First-principles data

We ran PET-OMat-S (machine-learned potential) on yttrium scandium indium nitride (YScInN3) (space group P3m1, No. 156) (remark: without LO-TO splitting) and found that its maximum zone-center phonon frequency (no LO-TO splitting) is 574 1/cm.

We ran PBE+U on calcium aluminum vanadium oxide (CaAlVO5) (space group P3121, No. 152) and found that its magnetic moment is 0.00 μB per atom.

When InGaPSb (space group P3m1, No. 156) is calculated with PBE+SOC, the average DOS within approximately ±0.2 eV of the Fermi level is 0.135 states/eV per atom.

When zinc lanthanum oxide (ZnLa2O4) (space group I4/mmm, No. 139) is calculated with MACE-MPA-0+D3(BJ) (machine-learned potential), the atomic volume is 13.7 Å³ per atom.

We ran PBEsol on intermetallic Co2Pt3Ni (space group C2/m, No. 12) (-1.5% biaxial (001) strain at constant perpendicular cell length) and found that its magnetic moment is 0.86 μB per atom.

We ran PET-OMat-S (machine-learned potential) on indium aluminum phosphide (In4AlP5) (space group R3m, No. 160) and found that its bulk modulus is 62 GPa.

When RuNiAl2 (space group P4/mmm) (+1.5% biaxial strain in the (001) plane) is calculated with PBEsol, the average DOS within approximately ±0.2 eV of the Fermi level is 0.344 states/eV per atom, the mean Fermi speed is 5.354 10⁵ m/s, the elastic strain energy is 5.794 meV atom⁻¹ and the mean in-plane stress (negative in compression) is 4.897 GPa.

We ran r2SCAN on BaCa2PAs (space group P4mm, No. 99) and found that its electron effective mass is 0.35 m0.

When Al8Se5S3 (space group Cm, No. 8) is calculated with PET-OMat-S+D3(BJ) (machine-learned potential), the lowest optical-branch frequency at the BZ center (negative for an imaginary mode) is 22.60 1/cm.

We ran LDA on copper gallium oxide (space group I4mm, No. 107) (P = 16 GPa) and found that its calculated electronic band gap is 0.00 eV. When CuGaO2 (phase not stated) at ambient pressure is measured, the optical gap is 3.6 eV (direct absorption edge, at F and L points).

When kyawthuite (BiSbO4) (space group C2/c) (-1% biaxial strain in the (001) plane) is calculated with PBEsol, the atomic volume is 12.9 Å³ per atom. Measurements on unstrained BiSbO4 (C2/c) find a volume of 12.86 Å³/atom (293 K, diffraction).

We ran LDA on GeSi5 (space group P3m1, No. 156) and found that its calculated min. direct gap is 1.390 eV.

When Ge3Si7 (space group R3m, No. 160) is calculated with PBEsol, the atomic volume is 20.9 Å³ per atom.

We ran PBE on intermetallic PdPtSn8 (space group C222, No. 21) (uniaxially strained by +1.5% along [100]) and found that its atomic volume is 25.6 Å³ per atom.

We ran rigid-ion Morse (force field) on magnesium zinc oxide (Mg3ZnO4) (space group R-3m, No. 166) (uniaxially strained by -0.5% along [11-20]) and found that its lowest optical-branch frequency at the BZ center (negative for an imaginary mode) is 131.0 1/cm.

We ran LAK on a free-standing 2D crystal of Bi2SSeTe and found that its calculated electronic band gap is 1.56 eV.